First-principles data

We ran PBEsol on Ge₅C₃ (P3m1, trigonal) and found that its ρ is 5.629 g/cm3, its average nearest-neighbor distance ⟨dNN⟩ is 2.035 angstrom, its lattice parameter a is 3.166 angstrom, its lattice parameter c is 13.57 angstrom and its mean C-site bond distance (CN = 4) is 1.962 angstrom.
We ran PBEsol on AuAgIn3 (C2) and found that its mean first-shell distance at the In site is 2.961 angstrom.
We ran PBEsol on TiSi₆C₇ (R3m, rhombohedral) (-0.75% biaxial strain in the (0001) plane) and found that its volume per atom is 10.6 A^3/atom.
When stolzite (PbWO₄) is calculated with r2SCAN+rVV10, the volume per atom is 14.8 A^3/atom. Experimentally, it has a volume of 14.89 Å³/atom (diffraction).
When WMoIrCoCu4 (Amm2) (-0.5% biaxial strain in the (001) plane) is calculated with PET-OMat-S (machine-learned potential), the volume per atom is 13.1 A^3/atom.
When GeSi₇ (P4̄3m, cubic) (-3.6% biaxial strain in the (001) plane) is calculated with GFN1-xTB (tight binding) (remark: without LO-TO splitting), the maximum zone-center phonon frequency (no LO-TO splitting) is 472 cm^-1.
When In₃GaTe₂Se₂ (P3m1, trigonal) is calculated with PBE+D3(BJ), the volume per atom is 30.6 A^3/atom.
We ran LDA on beta-Ti and found that its electronic density of states near the Fermi level (within about 0.2 eV) is 2.003 states/eV per atom, its avg. Fermi velocity vF is 3.275 10⁵ m/s and its total energy relative to the hexagonal close-packed (A3) phase is 85.58 meV atom⁻¹.
When CsW2S6 (Fd-3m) is calculated with PBEsol, the volume per atom is 27.0 A^3/atom.
We ran PBE0 on K₂In₂IClBr₂ (P4mm, tetragonal) and found that its calculated smallest direct gap is 3.824 eV.
We ran LDA on fluorite-type CoSi₂ (Fm3̄m, cubic) (+1% uniaxial strain along [111], other dimensions held) (remark: without LO-TO splitting) and found that its maximum zone-center phonon frequency (no LO-TO splitting) is 349 cm^-1.
When Nb₆AlSb (Pm3̄, cubic) is calculated with PBE, the volume per atom is 18.1 A^3/atom.
We ran PBEsol on MgMnTe₂ (P4̄m2, tetragonal) (remark: not the ground state) and found that its net spin moment is 1.25 μB per atom.
When half-Heusler LuPtBi (F-43m) is calculated with rev-vdW-DF2, the electronic density of states near the Fermi level (within about 0.2 eV) is 0.078 states/eV per atom.
We ran r2SCAN on Ir2NbMoO8 (Pm) and found that its calculated energy band gap is 0.00 eV.
We ran HSE06 on Y₂Al₃BN₆ (P3m1, trigonal) and found that its calculated energy band gap is 2.86 eV.